Computed values

r2SCAN+rVV10 predicts that the barium germanide BaGe (space group Cmcm) has a volume of 32 Å^3/atom. In the lab, BaGe (Cmcm) shows a volume of 32.45 Å³/atom (diffraction).
HSE06 predicts that the strontium magnesium nitride Sr2MgN2 (space group I4/mmm) has a computed minimum direct band gap of 0.31 eV and a computed band gap including spin-orbit coupling of 0.28 eV.
r2SCAN predicts that EuOs2P2 (space group I4/mmm) has a largest atomic magnetic moment of 6.79 μB, a μ_0M of 0.90 T, an absolute DOS spin polarization at E_F of 35 % and an E(lowest non-FM order) − E(FM) of 10 meV per magnetic atom.
r2SCAN gives the scandium copper germanide Sc3Cu4Ge4 (space group Immm) a bulk modulus K of 118 GPa.
r2SCAN gives the palladium indium sulfide PdIn31S32 (space group Cm) (remark: the magnetic order is undecided) a net magnetization of 0.0 μB per atom.
the study of a defect (r2SCAN+rVV10, against HSE06's band edges) gives the H interstitial in calcium gallium arsenide Ca5Ga2As6 (space group Pbam) an energy of formation of the defect with the Fermi energy at the gap centre, in the growth limit that favours it of 1.33 eV.
r2SCAN+rVV10 gives Rb2TiO3 (space group Cmcm) a volume of 17 Å^3/atom.
r2SCAN+rVV10 predicts that intermetallic Ti3CrCo2 (space group Cmmm) (non-spin-polarized) has a crystal density of 6.70 g/cm^3, an energy of cohesion of 4.93 eV per atom and a density of states at the Fermi level of 0.604 per eV per atom.
PBEsol predicts that LiCu2Si (space group Fm-3m) (compare: mixture) has a DFT energy gap at the PBEsol level of 0.00 eV.
r2SCAN predicts that the hafnium niobium carbide Hf2NbC2 (space group C2/c) has a formation energy of -0.8 eV per atom.
HSE06 predicts that ordered BeGe0.5Si0.5N2 (space group Pmn21) has a HSE06 Fermi surface complexity factor for electrons of 1.1, a smallest principal electron effective mass (HSE06) of 0.28 m_e, a HSE06 electron effective mass along the heaviest direction of 0.60 m_e, a smallest HSE06-calculated vertical energy difference between the electron band and the next band near the CB edge of 0.63 eV, an assured HSE06 conduction-band complexity factor of 1 and an assured electron density-of-states effective mass (HSE06) of 0.41 m_e.
r2SCAN gives the molybdenum silver silicide Mo24AgSi7 (space group Im-3) a net magnetization of 0.0 μB per atom.
r2SCAN predicts that the (100) facet of CaGe4O9 (space group C2) has an ionization energy of 7.4 eV.
the study of a defect (r2SCAN+rVV10, against HSE06's band edges) gives an Ag-for-Zn substitution in ordered Cd0.2Zn0.8Te0.8Se0.2 (space group Imm2) an energy of formation of the defect with the Fermi energy at the gap centre, in the growth limit that favours it of 0.11 eV and an E_form (lowest-energy defect site, midgap E_F, growth conditions favouring the defect) of 0.11 eV.
r2SCAN+U predicts that the gadolinium nickel oxide GdNi7O12 (space group Im-3) has a bulk modulus K of 204 GPa.
r2SCAN predicts that intermetallic Ba2PtAu (space group Amm2) has a net magnetization of 0.0 μB per atom.
r2SCAN predicts that the Be interstitial in molybdenum carbide Mo3C2 (space group R-3c) has a Be–host binding energy for a single guest atom of -1.19 eV, an effective volume of one added beryllium atom of 6.6 Å³ and a change in the cell's net magnetic moment due to a single beryllium interstitial of 0.00 μB.
r2SCAN predicts that the (01-12) facet of Sn2NbAsP6O24 (space group R3) (remark: perhaps lowered by a distortion) has a γ_surf of 1.6 J/m2.
DD-r2SCANH with spin-orbit coupling gives ZnGa2GeN4 (space group Pmn21) a computed E_g of 3.6 eV. As measured, ZnGa2GeN4 (alloy, P63mc) has a band gap of 3.02 eV.
r2SCAN gives weberite-type Ag2ZnAlF7 a net magnetization of 0.0 μB per atom.
r2SCAN predicts that the calcium zinc zirconium oxide Ca7ZnZr12O32 (space group Cm) has a net magnetization of 0.0 μB per atom.
r2SCAN+rVV10 gives the manganese fluoride MnF3 (space group C2/c) a crystal density of 3.84 g/cm^3 and an energy of cohesion of 4.40 eV per atom. Experimentally, MnF3 (C2/c) has a density of 3.701 g/cm³ (monoclinic, VF3 type, powder, 291 K, X-ray diffraction) and a cohesive energy of 4.12 eV per atom (heats of formation).
r2SCAN gives the sodium strontium tantalum oxide Na3Sr2TaO6 (space group C2/m) a bulk modulus K of 71 GPa.
HSEsol gives the calcium cadmium zinc telluride CaCd3Zn8Te12 (space group P1) a formation energy of -0.6 eV per atom.